First-principles data

SrCaSi2 (space group Pmc21) / r2SCAN / volume 25.7 A^3/atom
Sr2MgAl3Ge4 (space group P-4m2) / r2SCAN / volume 22.2 A^3/atom
orthorhombic Mg₃RhZn (space group Pmmn, orthorhombic) / r2SCAN / volume 18.1 A^3/atom
tetragonal Hf₂OsH₂ (space group I4/mmm, tetragonal) / r2SCAN / volume 12.2 A^3/atom
V6Mo2Mn (space group C2/m) / r2SCAN / volume 13.5 A^3/atom
monoclinic C₁₆H₁₂Cl₂O₃ (space group Cc, monoclinic) / r²SCAN+rVV10 / volume 10.2 A^3/atom
monoclinic Sc₅Ru (space group C2/m, monoclinic) / r2SCAN / volume 22.2 A^3/atom
SrLaIn2 (space group P4/mmm) / r2SCAN / volume 32.1 A^3/atom
orthorhombic Y₃Ni₃Ga (space group Cmcm, orthorhombic) / r2SCAN / volume 18.9 A^3/atom
orthorhombic MgCoAl₄ (space group Pmma, orthorhombic) / r2SCAN / volume 16.0 A^3/atom
monoclinic CuTa₂O₆ (copper(II) tantalate) (space group C2/m, monoclinic) / r2SCAN / volume 12.0 A^3/atom
monoclinic C₃H₁₀NO₃P (space group P2₁, monoclinic) / r²SCAN+rVV10 / volume 8.2 A^3/atom [experiment: volume = 8.53 Å³/atom (150 K, diffraction)]
hexagonal TmCo₄B (space group P6/mmm, hexagonal) / r2SCAN / volume 12.0 A^3/atom
tetragonal LaNi₂Zn₉ (space group I4₁/amd, tetragonal) / r2SCAN / volume 15.0 A^3/atom
orthorhombic Na₂HgTe₂ (space group Ibam, orthorhombic) / r²SCAN+rVV10 / volume 30.5 A^3/atom
orthorhombic HfZr₂Pd₅ (space group Pbam, orthorhombic) / r2SCAN / volume 17.4 A^3/atom
orthorhombic Ba₅As₄ (space group Cmce, orthorhombic) / r²SCAN+rVV10 / volume 34.5 A^3/atom
orthorhombic Cu₂HfSi (space group Cmcm, orthorhombic) / r2SCAN / volume 14.2 A^3/atom
monoclinic Pd₂PtCu₆ (space group C2/m, monoclinic) / r2SCAN / volume 12.8 A^3/atom
monoclinic Sr₂Pt₃O₈ (space group C2/m, monoclinic) / r2SCAN / volume 14.1 A^3/atom
CaCrP2O7 (space group P-1) / r²SCAN+U / volume 12.2 A^3/atom [experiment: volume = 11.85 Å³/atom (diffraction)]
orthorhombic BaMg₂In₃ (space group Cmcm, orthorhombic) / r2SCAN / volume 28.9 A^3/atom
B2 TmCd / r2SCAN / volume 24.7 A^3/atom [experiment: volume = 24.21 Å³/atom (diffraction)]
C11H15N3O3 (space group P21) / r²SCAN+rVV10 / volume 8.6 A^3/atom
orthorhombic BaRhZn₃ (space group Imma, orthorhombic) / r2SCAN / volume 22.3 A^3/atom
NiMn3Cl8 (space group C222) / r²SCAN+U / volume 23.0 A^3/atom
triclinic Er₆NiI₁₀ (space group P1̄, triclinic) / r²SCAN+rVV10 / volume 35.1 A^3/atom
tetragonal V₄Mo₃Pt (space group P4/mmm, tetragonal) / r2SCAN / volume 14.2 A^3/atom
rhombohedral Rb₃Pm₃PaS₈ (space group R3̄m, rhombohedral) / r²SCAN+rVV10 / volume 30.3 A^3/atom
rhombohedral K₃SbSe₄ (potassium tetraselenoantimonate) (space group R3c, rhombohedral) / r²SCAN+rVV10 / volume 31.4 A^3/atom [experiment: volume = 31.74 Å³/atom (diffraction)]
monoclinic Sr₂PdNpO₆ (space group C2/m, monoclinic) / r2SCAN / volume 15.0 A^3/atom
monoclinic Y₂CoRhO₆ (space group P2₁/c, monoclinic) / r²SCAN+U / volume 10.8 A^3/atom